| Crystal | Space group | Case | Method | Average volume per atom [Å³ per atom] | observed |
|---|---|---|---|---|---|
| Si | Ia-3, no. 206 | -1.6% biaxial strain in the (001) plane | WC | 17.7 | unstrained Si (Ia-3): volume = 18.26 Å³/atom (diffraction) |
| Mg<sub>3</sub>BN<sub>3</sub> | P4/mmm, no. 123 | -2.4% uniaxial strain along [001] | MS0 | 10.4 | unstrained Mg3BN3 (P63/mmc): volume = 12.46 Å³/atom (diffraction) |
| ScMnAsO | P4/nmm, no. 129 | -0.5% biaxial strain in the (001) plane | PBEsol | 13.6 | - |
| ordered Sn<sub>0.4</sub>Si<sub>0.6</sub> | Imm2, no. 44 | - | HSE06 | 25.5 | - |
| PtCu<sub>2</sub>Zn<sub>3</sub> | P4/mmm, no. 123 | - | HSE06 | 13.4 | - |
| V<sub>2</sub>CuAl | I4/mmm, no. 139 | - | r²SCAN | 13.0 | - |
| MoIr<sub>5</sub> | Cmmm, no. 65 | at 16 GPa | PET-OMat-S (machine-learned potential) | 14.0 | - |
| Na<sub>2</sub>InScS<sub>4</sub> | P-3m1, no. 164 | - | PBEsol | 20.4 | - |